[LDA+U] Mg4CdZnO6 (C2/m), neutral Zn-on-Mg antisite (site 1 of 2), 24-atom cell: computed largest gap near E_F = 2.301 eV, computed ε(lowest unoccupied) − ε(highest occupied) = 2.301 eV
[DD-PBE0] GaAgSeTe (I2_12_12_1, orthorhombic), Cu replacing Ag (Cu_Ag), 25% Cu (remark: doubtful: differences from other cells or methods may come from unequal k-meshes, smearings or other settings): computed largest gap near E_F = 0.995 eV, computed ε(lowest unoccupied) − ε(highest occupied) = 0.995 eV
[RS-DDH] AgBC4N4 (P-43m, cubic), Te replacing B (Te_B), 1 in 4 (remark: doubtful): computed largest gap near E_F = 3.688 eV
[HSE06] CaNa2P2O7 (P-1, triclinic), neutral P vacancy (V_P) (site 1 of 2), 48-atom cell (remark: doubtful): computed largest gap near E_F = 2.785 eV
[r2SCAN] ordered Hg0.25Zn0.75S (P-43m, cubic): computed largest gap near E_F = 1.735 eV, computed ε(lowest unoccupied) − ε(highest occupied) = 1.735 eV
[HSE06] ordered Sn0.2Si0.8 (Imm2, orthorhombic), In replacing Sn (In_Sn), 1 in 10: computed largest gap near E_F = 0.211 eV, computed ε(lowest unoccupied) − ε(highest occupied) = 0.000 eV
[HSE06] CaScCuSe3 (P21/m): computed largest gap near E_F = 1.275 eV, computed ε(lowest unoccupied) − ε(highest occupied) = 1.275 eV
[HISS] Ba2LaNbO6 (C2/m), S substituting for O (5-fold site), 1 in 24: computed largest gap near E_F = 4.764 eV, computed ε(lowest unoccupied) − ε(highest occupied) = 4.764 eV
[HSE06] AlGa2PAs2 (C2, monoclinic), Si replacing Al (Si_Al), 1 in 6: computed largest gap near E_F = 1.785 eV, computed ε(lowest unoccupied) − ε(highest occupied) = 0.000 eV
[AK13] Zr6CI12 (R-3, rhombohedral), neutral H interstitial (H_i), 38-atom cell: computed largest gap near E_F = 0.587 eV, computed ε(lowest unoccupied) − ε(highest occupied) = 0.458 eV
[HSE06] GeS2 (Fdd2), Sn substituting for Ge (site 1 of 2), 1 in 12: computed largest gap near E_F = 3.536 eV, computed ε(lowest unoccupied) − ε(highest occupied) = 3.536 eV [experiment: undoped GeS2 (phase not stated): band gap 3.4 eV]
[r2SCAN+D3(BJ)-ATM] In3Ga3Al2P8 (Pm), neutral In-on-Al antisite (site 2 of 2), 32-atom cell: computed largest gap near E_F = 1.432 eV, computed ε(lowest unoccupied) − ε(highest occupied) = 1.432 eV
[r2SCAN] Ag2SeO3 (P2_1/c, monoclinic), Ga replacing Se (Ga_Se), 1 in 8: computed largest gap near E_F = 1.458 eV, computed ε(lowest unoccupied) − ε(highest occupied) = 0.318 eV [experiment: undoped Ag2SeO3 (P21/c): band gap 3.72 eV (powder, diffuse reflectance)]
[PBEsol] FeCsS2O8 (P-3, trigonal), N replacing O (N_O) (2-fold site), 4.17% N (remark: not the ground state): computed largest gap near E_F = 0.686 eV, computed ε(lowest unoccupied) − ε(highest occupied) = 0.686 eV
[HSE06] chalcopyrite AlAgS2 (I-42d, tetragonal): computed largest gap near E_F = 3.178 eV, computed ε(lowest unoccupied) − ε(highest occupied) = 3.178 eV [experiment: band gap 3.13 eV (chalcopyrite)]
[HISS] LuLi3Br6 (C2, monoclinic), neutral O interstitial (O_i), 50-atom cell: computed largest gap near E_F = 4.952 eV, computed ε(lowest unoccupied) − ε(highest occupied) = 4.952 eV
[HSE06] SnSb2Te4 (R-3m, rhombohedral), Mn replacing Sb (Mn_Sb), 1 in 8 (remark: doubtful: the moment doesn't fit the electron count, so bands are partly filled on this k-mesh): computed largest gap near E_F = 0.642 eV, computed ε(lowest unoccupied) − ε(highest occupied) = 0.000 eV, total spin moment per cell = 4.75 Bohr magnetons, largest single-site spin moment (m_max) = 4.635 Bohr magnetons
[HSE06] MoW2Ta2S10, neutral S vacancy (V_S) (next to 1 Ta and 2 W) in a sheet, 30-atom cell: computed largest gap near E_F = 0.965 eV, computed ε(lowest unoccupied) − ε(highest occupied) = 0.292 eV
[PBEsol] Zr3Rb6S2F16 (P1, triclinic), close pair: computed largest gap near E_F = 2.636 eV, computed ε(lowest unoccupied) − ε(highest occupied) = 2.636 eV
[BLYP] β-CaB2H8 (P4_2/m, tetragonal): computed largest gap near E_F = 5.241 eV, computed ε(lowest unoccupied) − ε(highest occupied) = 5.241 eV
[HSE06] tetragonal LaVO4 (I41/amd), Na substituting for V, 1 in 6 (remark: doubtful: two programs disagree under PBEsol): computed largest gap near E_F = 2.553 eV, computed ε(lowest unoccupied) − ε(highest occupied) = 2.553 eV, total spin moment per cell = 2 Bohr magnetons, largest single-site spin moment (m_max) = 0.626 Bohr magnetons [experiment: undoped LaVO4 (monoclinic monazite, P21/c): band gap 3.5 eV (powder)]
[r2SCAN] Cd4Mg2SeTe5 (P3m1, trigonal), I replacing Te (I_Te) (site 1 of 5), 1 in 15 (remark: doubtful: the moment doesn't fit the electron count, so bands are partly filled on this k-mesh): computed largest gap near E_F = 0.896 eV, computed ε(lowest unoccupied) − ε(highest occupied) = 0.000 eV
[DD-r2SCANH] CsLi2H3O3 (P21/m), Se substituting for O (site 2 of 3), 1 in 12: computed largest gap near E_F = 5.874 eV, computed ε(lowest unoccupied) − ε(highest occupied) = 5.874 eV
[HSE06] AlInSc4N6 (Pmm2, orthorhombic), Pb replacing In (Pb_In), 1 in 4: computed largest gap near E_F = 1.617 eV, computed ε(lowest unoccupied) − ε(highest occupied) = 0.000 eV